| Compound | Symmetry | Case | Theory | Remark | Result | measured |
|---|---|---|---|---|---|---|
| CdI2-type MgI$_{2}$ | - | -0.8% biaxial strain in the (0001) plane | rVV10 | - | volume per atom 34.2 Å³/atom | unstrained MgI2 (P-3m1): volume 34.18 Å³/atom (150 K, diffraction) |
| Se | P3$_{2}$21, trigonal | at 4.5 GPa | PBE+D3(BJ) | - | volume per atom 21.5 Å³/atom | Se (P21/c) at ambient pressure: volume 29.25 Å³/atom (150 K, diffraction) |
| K2RuCl3Br3 | R3m, #160 | +1% biaxial strain in the (0001) plane | revPBE | - | magnetic moment per atom 0.22 μB/atom | - |
| NbWS$_{4}$ | - | nanosheet, +0.8% biaxial strain in its plane | MACE-MPA-0 (machine-learned potential) | without LO-TO splitting | highest-frequency Γ mode without LO–TO splitting 378 cm-1 | - |